DFT results

According to vdW-DF2, Hf2 Mo3 N6 W1 (space group P3m1) (+1.6% uniaxial deformation along [0001], cell otherwise fixed) has an electronic density of states near the Fermi level (within about 0.4 eV) of 0.419 states/eV per atom. At the GFN1-xTB (tight binding) level, Ga2AlAs3 (space group C2221) shows an atomic volume of 23.2 Å³ per atom. At the SevenNet-l3i5 (machine-learned potential) level, CdSnO₃ (cadmium metastannate) (space group C2/m) (biaxially strained by +2% in the (010) plane, cell otherwise fixed) shows a ΔE vs. the undeformed cell of 7.933 meV per atom and a mean in-plane stress (negative in compression) of 4.212 GPa. At the PBE level, C4 Hf2 Nb1 Ta1 (space group C2/m) (-1% equibiaxial strain in (001)) shows an a-axis length of 10.60 Å, a unit-cell edge length b of 3.185 Å, a c of 5.605 Å, a crystal density of 12.10 g/cm^3, a mean nearest-neighbour distance of 2.247 Å and a shortest bond length from Ta to its first coordination sphere of 2.230 Å. According to GW (G0W0@PBEsol), SiGe (space group P3m1) (+1.5% biaxial strain in the (0001) plane) has a theoretical electronic band gap of 0.77 eV. Experimentally, Si0.5Ge0.5 (alloy, amorphous) has an optical gap of 1.45 eV (film, hydrogenated a-Si,Ge:H, about 50 at.% Ge, glow discharge, Tauc plot). At the PBE0@PBE level, GaBN2 (space group P-62m) shows a theoretical electronic band gap of 4.25 eV. According to GFN1-xTB (tight binding), ordered W₀.₂₅Mo₀.₇₅S₂ (space group Imm2) (+3.6% shear, axes [100] and [001]) (remark: doubtful: it relaxed to a cell whose proportions differ from the given one's by over 8%) has a me* of 0.83 m0. At the SCAN level, hexagonal-diamond Ge (space group P63/mmc) (remark: doubtful: the k-mesh, or the interpolation on it, may be too coarse; without LO-TO splitting) shows a highest phonon wavenumber at q = 0 (without LO–TO splitting) of 295 cm-1. When it is measured, the highest zone-centre phonon is 299 cm⁻¹ (4-layer polytype, powder, Raman). According to PBEsol, Al1 N5 Sc2 Y2 (space group R3m) has a heat of formation of -1.74 eV/atom. At the r2SCAN+D3(BJ) level, Ag1 Ga1 (space group Pm3̄m) (remark: doubtful) shows an average band velocity magnitude at EF of 11.65 10⁵ m/s. According to rev-vdW-DF2, Ga3PAs2 (space group Cm) (-1.2% uniaxial strain along [001]) has a hole effective mass (harmonic mean over directions) of 0.093 m0. According to rev-vdW-DF2, wurtzite zinc oxide has a shear modulus (VRH average) of 40.44 GPa, a polycrystalline Young's modulus (Hill) of 110.4 GPa, a structural energy difference relative to the P42/mnm form of -32.82 meV per atom, a Poisson's ratio (Voigt–Reuss–Hill average) of 0.365 and a longitudinal acoustic velocity (polycrystalline average) of 5.852 km/s. In experiments on ZnO (P63mc), the shear modulus is 46.3 GPa (zincite, single crystal, 298 K, constant electric field), the Young's modulus is 116 GPa (ceramic, 298 K, 1.8% porosity), the Poisson's ratio is 0.357 (zincite, polycrystal, 298 K, 99% dense, ultrasonic interferometry) and the longitudinal speed of sound is 6.4 km/s (zincite). According to PBEsol, In1 P1 Pt2 (space group Pmn2₁) ([001] axis strained uniaxially by +2%) has an atomic volume of 16.9 Å³ per atom. According to PBEsol, ordered SnSe₀.₅Te₀.₅ (space group Cm) ([001] axis strained uniaxially by +1.5%) has an a-axis length of 13.57 Å, a unit-cell edge length b of 6.129 Å, a c of 8.774 Å, a crystal density of 6.406 g/cm^3, a mean nearest-neighbour distance of 2.994 Å and a shortest bond length from Te to its first coordination sphere of 3.066 Å. At the LDA level, WSnTe4 (space group P3m1) (remark: doubtful: it includes the strain energy of another functional's geometry) shows a heat of formation of 0.12 eV/atom. According to LDA, Al4 Cu1 Rh1 (space group I422) has an atomic volume of 14.6 Å³ per atom.